First-principles data

SrSn₂Se₄ (Fdd2, orthorhombic) | PBEsol (remark: it relaxed far from the starting structure) | volume: 29 Å³/atom [expt.: volume = 28.99 Å³/atom (293 K, diffraction)]
Heusler Pd₂HfIn | revPBE | volume: 18 Å³/atom
La₅Si₃ (I4/mcm, tetragonal) | optB88-vdW | volume: 28 Å³/atom [expt.: volume = 28.05 Å³/atom (diffraction)]
Zn₂In₂S₅ (R3m, rhombohedral) | rev-vdW-DF2 | volume: 22 Å³/atom [expt.: volume = 22.00 Å³/atom (diffraction)]
Pb₂MnO₄ (P-42₁c, tetragonal) | AM05 | volume: 15 Å³/atom [expt.: volume = 14.98 Å³/atom (diffraction)]
chromium heminitride (P-31m, trigonal) | PBE | volume: 10 Å³/atom [expt.: volume = 9.97 Å³/atom (diffraction)]
LaCu₂ (P6/mmm, hexagonal) | HSE06+D3 | volume: 20 Å³/atom [expt.: volume = 20.81 Å³/atom (diffraction)]
zinc-blende beryllium monosulfide | MACE-MPA-0 (a learned potential that was trained on PBE), at its own relaxed structure and not DFT's | volume: 14 Å³/atom
Ti₅Ge₃ (P6₃/mcm, hexagonal) | MACE-MPA-0 (a learned potential that was trained on PBE), at its own relaxed structure and not DFT's | volume: 16 Å³/atom [expt.: volume = 16.06 Å³/atom (diffraction)]
Na₂CdGe₂S₆ (Cc, monoclinic) | HSE06 | volume: 25 Å³/atom [expt.: volume = 23.99 Å³/atom (296 K, diffraction)]
AlB2-type holmium diboride | vdW-DF3-opt2 | volume: 12 Å³/atom [expt.: volume = 11.85 Å³/atom (diffraction)]
K₃Mo₁₀O₃₀ (C2/m, monoclinic) | HSE06 | volume: 15 Å³/atom [expt.: volume = 14.08 Å³/atom (diffraction)]
caesium bismuth telluride (C2/m, monoclinic) | vdW-DF-cx | volume: 36 Å³/atom [expt.: volume = 36.49 Å³/atom (293 K, diffraction)]
Ru₃Sn₇ (Im-3m, cubic) | rVV10 | volume: 22 Å³/atom [expt.: volume = 20.46 Å³/atom (293 K, diffraction)]
chalcopyrite AISe | r2SCAN0 | volume: 28 Å³/atom [expt.: volume = 27.00 Å³/atom (diffraction)]
C15 ZrFe2 (Fd-3m) | r2SCAN+D4 | volume: 15 Å³/atom [expt.: volume = 14.83 Å³/atom (diffraction)]
Ti2Ag (I4/mmm) | r2SCAN-L | volume: 17 Å³/atom
A15 Cr₃Ir | PBE+D3 | volume: 12 Å³/atom [expt.: volume = 12.85 Å³/atom (diffraction)]
η-TiNi₃ (P6₃/mmc, hexagonal) | MS2 | volume: 11 Å³/atom [expt.: volume = 11.67 Å³/atom (diffraction)]
Sr₂SnSe₅ (P2₁2₁2, orthorhombic) | vdW-DF3-opt2 | volume: 27 Å³/atom [expt.: volume = 26.99 Å³/atom (293 K, diffraction)]
Sc₅Si₃ (P6₃/mcm, hexagonal) | revPBE | volume: 20 Å³/atom
1T-titanium disulphide | optB88-vdW | volume: 19 Å³/atom [expt.: volume = 18.96 Å³/atom (diffraction)]
β-gallium mononitride | rVV10 | volume: 12 Å³/atom [expt.: GaN (P63mc): volume = 11.52 Å³/atom (diffraction)]
Mg2Si (Fm-3m) | r2SCAN+D3 | volume: 21 Å³/atom [expt.: volume = 21.34 Å³/atom (diffraction)]